Simulation summary

| crystal | symmetry | system | theory | remark | result | measured |
|---|---|---|---|---|---|---|
| In2SiBi2 | C2/m | - | PBEsol | doubtful | density of states within about 0.2 eV of the Fermi level 0.512 states/eV per atom | - |
| tetragonal Bi1 Cu1 O1 Te1 | No. 129 | [100] axis strained uniaxially by +0.75% | PBEsol | - | volume 19.1 Å³ per atom | - |
| monoclinic C3 Mo1 Nb1 W1 | No. 8 | - | PBEsol | without LO-TO splitting | top optical phonon 685 cm⁻¹ | - |
| Hg5MgSe2Te4 | P3m1 | - | r2SCAN | - | volume 33.2 Å³ per atom | - |
| rhombohedral As4 B4 In1 N1 | No. 160 | - | PET-MAD-S 1.6 (machine-learned potential) | - | lowest optical phonon at the zone centre (negative if imaginary) 61.51 cm⁻¹ | - |
| β-strontium disilicide | No. 141 | - | r2SCAN | - | energy of formation -0.42 eV per atom | formation enthalpy = -0.4177 eV/atom (298 K, Knudsen effusion mass spectrometry and weight loss) |
| hexagonal Si1 Zn5 | No. 189 | at the lattice parameters of Cu₅Si | r2SCAN | doubtful | density of states within about 0.2 eV of the Fermi level 0.303 states/eV per atom | - |
| TaZnGaAl | I-4m2 | - | HSE06 | - | energy of formation -0.19 eV per atom | - |